In the lab, CrTe2 (P-3m1) shows a saturation moment per atom of 0.7 μB (magnetisation). When 1T-CrTe2 (P-3m1, #164) is calculated with GGA-PBEsol, the net spin moment is 0.8 μ_B/atom.
When the GeSiO4 (100) surface (P2_1, #4) (film thickness 13.2 Å) is calculated with GGA-PBE, the mean distance to the closest neighbouring atom is 1.631 Å, the slab thickness d between the centres of the outermost atoms is 12.44 Å and the shortest interatomic contact is 1.551 Å.
We ran r²SCAN+D3(BJ)-ATM on the Al2GaInN4 (100) surface (I-4, #82) (film thickness 6.8 Å) and found that its E_vac − E_CBM is 4.6 eV.
We ran rev-vdW-DF2 on H2MnO2 (C2/m) and found that its unit-cell parameter a is 5.722 Å, its lattice parameter b is 3.317 Å and its unit-cell parameter c is 4.626 Å.
We ran PBE+D3(BJ) on the In5P3Sb2 (11-20) surface (R3m, #160) (film thickness 8.7 Å) and found that its E_vac − E_CBM is 3.9 eV.
When the θ-Al2O3 (001) surface (film thickness 5.5 Å) is calculated with GGA-PBEsol, the ionisation energy is 6.6 eV.
When the AlGa2InAs4 (11-20) surface (R3m, #160) (film thickness 4.1 Å) is calculated with PET-OMAD-S (machine-learned potential), the surface energy σ is 0.5 J/m².
When the NbPS (001) surface (Immm, #71) (film thickness 11.9 Å) is calculated with DFT-LDA, the work function Φ is 5.3 eV.
When the (100) surface of Ni2GaAs (Pmn21) (10.4 Å film) is calculated with GGA-PBE, the surface energy σ is 1.2 J/m².
We ran GGA-PBEsol on Ge_Si⁰ (site 2 of 2) in GeSi3O8 (Immm, #71) (36 atoms per supercell, pure elements as reference) (remark: doubtful: it includes the strain energy of another functional's geometry) and found that its defect formation enthalpy ΔHf is 3.0 eV.
When O_i⁰ in rhodochrosite (MnCO3) (40 atoms/cell) is calculated with B3LYP, the theoretical widest DOS gap near the Fermi level EF is 4.649 eV, the theoretical HOMO-LUMO energy gap ΔEHL is 4.649 eV, the net spin magnetisation per cell is 0.000 μ_B and the max. atomic spin moment ms is 4.261 μ_B.
We ran GGA-PBEsol on the Co2Si (001) surface (Pnma, #62) (film thickness 7.0 Å) and found that its net spin moment is 0.4 μ_B/atom.
We ran r²SCAN on CoMo2S4 (C2/m, #12) and found that its density of electronic states g(E) within roughly 0.2 eV on either side of the Fermi level is 0.389 states/eV per atom.
When ScGe (Cmcm, #63) is calculated with GGA-PBEsol, the average volume per atom is 19 Å³/atom.
We ran WC on P_S (next to 4 Zn) in Zn3HgS2Se2 (Pmm2, #25) (1/8 substitution) and found that its theoretical widest DOS gap near the Fermi level EF is 0.586 eV and its theoretical HOMO-LUMO energy gap ΔEHL is 0.000 eV.
Measurements on bulk Pd3B (Pnma) find a band gap of 0 eV (metallic, no gap). We ran GGA-PBEsol on the Pd3B (001) surface (Pnma, #62) (film thickness 7.2 Å) and found that its theoretical bandgap energy is 0.0 eV.